First-principles data

Crystal  Space group  Functional  Remark  V/N [Å3/atom]  experiment
Cu₅Pd  C2/m  GGA-PBE  -  13  -
MnP-type WP  Pnma  PET-OMat-S (machine-learned potential)  -  15  volume 14.39 Å³/atom (diffraction)
CuSrO₂  Cmcm  PET-MAD-S 1.6 (machine-learned potential)  -  14  -
ordered Cd₀.₅Hg₀.₅S₀.₅Se₀.₅  R3m  r²SCAN  -  28  -
alpha-tin monosulfide  Pnma  vdW-DF-cx  -  24  volume 24.54 Å³/atom (diffraction)
ordered HfSn₀.₅Si₀.₅O₄  Pmm2  SevenNet-l3i5 (machine-learned potential)  -  26  -
MoTiC  P3m1  PET-OMAD-S (machine-learned potential)  -  12  -
ordered Sc₀.₅In₀.₂₅Ga₀.₂₅N  P2₁/m  PET-MAD-S 1.6 (machine-learned potential)  -  11  -
CoTaSb  F-43m  GGA-PBE  -  18  -
NbPS  Immm  SevenNet-0 (machine-learned potential)  -  17  volume 16.08 Å³/atom (diffraction)
Nb2MoSi6  C222  r²SCAN  -  14  -
ordered Si₀.₈₇₅Ge₀.₁₂₅  P-43m  GFN1-xTB (tight binding)  -  22  -
Sc₃B₅As₈  Pm  PET-OMat-S (machine-learned potential)  -  17  -
YInSc2Ga2N6  C2  MACE-MPA-0 (machine-learned potential)  -  12  -
ordered ZnS₀.₈Se₀.₂  Imm2  Stillinger-Weber (force field)  -  21  -
ordered Al₀.₇₅In₀.₂₅As  P-43m  GGA-PBE  -  25  -
Bi₃MgLi₄  I4/mmm  r²SCAN  -  23  -
ZrSSe  C2/m  PET-OMAD-S+D3(BJ) (machine-learned potential)  -  22  -
AlGaSc₂YN₅  Cm  GGA-PBEsol  -  11  -
In6Te3Se2S  Cm  SevenNet-l3i5+D3(BJ) (machine-learned potential)  -  29  -
ordered Sc₀.₈Al₀.₂N  R-3m  SevenNet-l3i5+D3(BJ) (machine-learned potential)  -  11  -
SnSi₂Ge₃  P3m1  GGA-PBE  -  25  -
NiFe₂Co₃  Pmm2  GGA-PBEsol  -  11  -
Al₂NiTa  I-4m2  EAM (force field)  doubtful: it relaxed to a cell whose proportions differ from the given one's by over 8%  15  -